DFT results

Formula; Space group; Case; experiment; Functional; Remark; Volume [Å³/atom]
Rb2K2AgAuP2; Pm; -1.5% isotropic strain within the (010) plane; -; DFT (r2SCAN); -; 29.2
Hf3Zr2TiAg6; Cmm2; -; -; PET-MAD-S 1.6 (machine-learned potential); -; 19.2
TaNbN; P4/nmm; -; -; DFT (r2SCAN); -; 13.1
Ca2OS; Pmmn; -; -; DFT (r2SCAN); -; 19.3
Rb4PtAs2; R-3m; P = 3 GPa; -; DFT (r2SCAN); -; 34.9
L12 Pt3Sn; -; +2% [111] uniaxial strain; unstrained Pt3Sn (Pm-3m): volume = 16.00 Å³/atom (diffraction); revTPSS; -; 16.1
CTl4Cl6O; R3m; -; -; rev-vdW-DF2; -; 28.4
YV2O6; C2/m; -; -; DFT-PBEsol; -; 14.1
Cs3TcO4; I-42m; -; -; MACE-MPA-0+D3(BJ) (machine-learned potential); -; 24.4
cubic Laves phase LaAl2; -; -; -; DFT (r2SCAN); -; 22.4
Nb3Cu; Cmmm; -; -; AM05; -; 16.2
spinel ZnTi2O4; -; -1% isotropic strain within the (111) plane; -; PET-MAD-S 1.6 (machine-learned potential); -; 10.7
ZrNi2Ge; P63/mmc; -; -; DFT (r2SCAN); -; 14.2
In3AlP2Sb2; Amm2; +2% [100] uniaxial strain; -; PET-OMAD-S (machine-learned potential); -; 28.5
C10H20N6NiO8S2; P-1; P = 0.5 GPa; C10H20N6NiO8S2 (P-1) at ambient pressure: volume = 9.36 Å³/atom (293 K, diffraction); HSE06+D3(BJ); doubtful: the cell isn't fully relaxed; 8.8
K2Ti2O5; C2/m; -; -; MACE-MPA-0 (machine-learned potential); -; 16.3